First-principles data

Calculations on SrBi3O7 [Pnma, orthorhombic] with r2SCAN, from the Fermi surface yield a ⟨ħω_p⟩ of 1.41 eV.
With r2SCAN, from the Fermi surface, we obtain for Zr2Al4C5 [R-3m] a ⟨ħω_p⟩ of 2.32 eV.
With r2SCAN, from the Fermi surface, we obtain for Nb2Se [C2/m, monoclinic] a ⟨ħω_p⟩ of 2.44 eV.
With r2SCAN, from the Fermi surface, we obtain for Au3Zn [Cmce, orthorhombic] a ⟨ħω_p⟩ of 5.07 eV.
Calculations on NbAu [Cmme, orthorhombic] with r2SCAN, from the Fermi surface yield a ⟨ħω_p⟩ of 6.17 eV.
Calculations on In2SnBi2 [C2/m, monoclinic] with r2SCAN+rVV10, from the Fermi surface yield a ⟨ħω_p⟩ of 7.96 eV.
Calculations on FeCoAs [P-62m, hexagonal] with r2SCAN, from the Fermi surface yield a ⟨ħω_p⟩ of 1.10 eV.
Calculations on AcAl3 [P63/mmc, hexagonal] with r2SCAN, from the Fermi surface yield a ⟨ħω_p⟩ of 3.52 eV.
With r2SCAN+rVV10, from the Fermi surface, we obtain for Rh4In3Ga [Im-3m] a ⟨ħω_p⟩ of 4.88 eV.
With r2SCAN, from the Fermi surface, we obtain for Ta4Ni3 [P6/mmm, hexagonal] a ⟨ħω_p⟩ of 4.47 eV.
With r2SCAN, from the Fermi surface, we obtain for Ta2GaSb3 [P-4m2, tetragonal] a ⟨ħω_p⟩ of 2.01 eV.
With r2SCAN, from the Fermi surface, we obtain for SbTe2 [P-3m1, trigonal] a ⟨ħω_p⟩ of 7.37 eV.
With r2SCAN+rVV10, from the Fermi surface, we obtain for Cs2HgInBr6 [Fm-3m] a ⟨ħω_p⟩ of 2.63 eV.
With r2SCAN, from the Fermi surface, we obtain for Y2IrGa3 [Cm, monoclinic] a ⟨ħω_p⟩ of 3.84 eV.
Calculations on B2 RuAl [Pm-3m, cubic] with r2SCAN, from the Fermi surface yield a ⟨ħω_p⟩ of 8.03 eV.
With r2SCAN, from the Fermi surface, we obtain for CaHf4Se8 [R-3m, rhombohedral] a ⟨ħω_p⟩ of 3.09 eV.
Calculations on In3Te2 [R-3m, rhombohedral] with r2SCAN+rVV10, from the Fermi surface yield a ⟨ħω_p⟩ of 4.49 eV.
Calculations on MgB2 [I41/amd, tetragonal] with r2SCAN+rVV10, from the Fermi surface yield a ⟨ħω_p⟩ of 6.91 eV. In experiments on MgB2 (P6/mmm), the plasma energy is 6.3 eV (in the basal plane, 295 K, ellipsometry and reflectivity).
Calculations on Ni4Ge3Si [P21/m, monoclinic] with r2SCAN, from the Fermi surface yield a ⟨ħω_p⟩ of 5.08 eV.
With r2SCAN, from the Fermi surface, we obtain for ScZr2Si2 [P4/mbm, tetragonal] a ⟨ħω_p⟩ of 2.51 eV.
Calculations on Mo2SbS2 [P21/m] with r2SCAN, from the Fermi surface yield a ⟨ħω_p⟩ of 2.67 eV.
With a sum over the Fermi surface (r2SCAN on LDA's structure, without spin-orbit coupling), we obtain for Ti2NbBi [P42/mmc, tetragonal] a ⟨ħω_p⟩ of 3.49 eV, a ħω_p (minimum over directions) of 3.35 eV, a maximum plasma frequency over all directions of 3.55 eV, an a-axis plasma frequency of 3.55 eV, a plasma frequency along the b axis of 3.55 eV and a c-axis plasma frequency of 3.35 eV.
Calculations on Pr2PdGa7 [P-4m2, tetragonal] with r2SCAN, from the Fermi surface yield a ⟨ħω_p⟩ of 3.64 eV.
With r2SCAN+rVV10, from the Fermi surface, we obtain for BaGa [R-3m, rhombohedral] a ⟨ħω_p⟩ of 1.55 eV.